First-principles data

crystal; symmetry; case; experiment; functional; bulk modulus [GPa]
GaMgZn2; C2/m; -; -; PBEsol; 62
CuGa2Hf2ZnZr2; R3m; 4 + 4 superlattice; -; SevenNet-0 (machine-learned potential); 115
Hf2CrCd; P4/mmm; -; -; PBEsol; 123
LaCoPt; Imma; -; -; PET-OMat-S (machine-learned potential); 96
Ni2S6Te; P-31m; -; -; PBEsol; 63
BaCaMgSr; P4mm; 1 + 1 superlattice; -; r2SCAN; 15
Ga6N3P2As; Pm; -; -; SevenNet-0 (machine-learned potential); 65
H2KO6RbS2; P1; 1 + 1 superlattice; -; MACE-MPA-0+D3(BJ) (machine-learned potential); 21
PtAlIn; P4/nmm; 1 + 1 superlattice; -; HSE12s; 122
ClIO4PbSb2Sn; Cm; 2 + 2 superlattice; -; MACE-MPA-0 (machine-learned potential); 34
CoFeNi2; P4/mmm; -; -; EAM (force field); 161
CdHgTe2; P3m1; 1 + 1 superlattice; -; PBEsol; 41
CaGeNRh; P4/nmm; -; -; PET-OMat-S (machine-learned potential); 104
Co3NiSr4; Pmm2; -; -; MACE-MPA-0 (machine-learned potential); 31
As2CuLa2Ni; P-6m2; -; -; SevenNet-l3i5 (machine-learned potential); 83
As2CaRb2Sr; P-4m2; -; -; r2SCAN; 21
MoPt4W; Pmmn; 2 + 2 superlattice; -; PET-MAD-S 1.6 (machine-learned potential); 257
purple plague (AuAl2); Fm-3m; -; -; SevenNet-l3i5 (machine-learned potential); 103
CGaNbTa; Pc; 2 + 2 superlattice; -; PET-MAD-S 1.6 (machine-learned potential); 176
Pt2B; Pnnm; -; -; PBEsol; 254
rock-salt indium phosphide; Fm-3m; -; bulk modulus = 130 GPa (6-coordinate, high-pressure phase); MACE-MPA-0 (machine-learned potential); 81
Nb3Ta3Te2; R-3; 2 + 2 superlattice; -; PET-MAD-S 1.6 (machine-learned potential); 167
Pt2Si; I4/mmm; -; -; PET-OMat-S (machine-learned potential); 205
BaCu6Si2Sr; P-4m2; 1 + 1 superlattice; -; SevenNet-0 (machine-learned potential); 61
BaAgSb; P63/mmc; -; -; SOGGA; 47
molybdenum monoarsenide (MoAs); I4_1md; -; -; r2SCAN; 197
Pd2S; P6_3/mmc; -; -; PET-MAD-S 1.6 (machine-learned potential); 145
Fe6SiGe; Pm-3; 1 + 1 superlattice; -; PET-OMat-S (machine-learned potential); 157
Fe2MoPt4W; P4/mmm; 1 + 1 superlattice; -; LDA; 283
C54 titanium disilicide; -; -; bulk modulus = 148.9 GPa (single crystal, Hill average of Nakamura's measured elastic constants); r2SCAN; 149
CMgZn; P3m1; 3 + 3 superlattice; -; SevenNet-l3i5 (machine-learned potential); 120
CoFe3Pd2; P2/m; -; -; PET-OMat-S (machine-learned potential); 160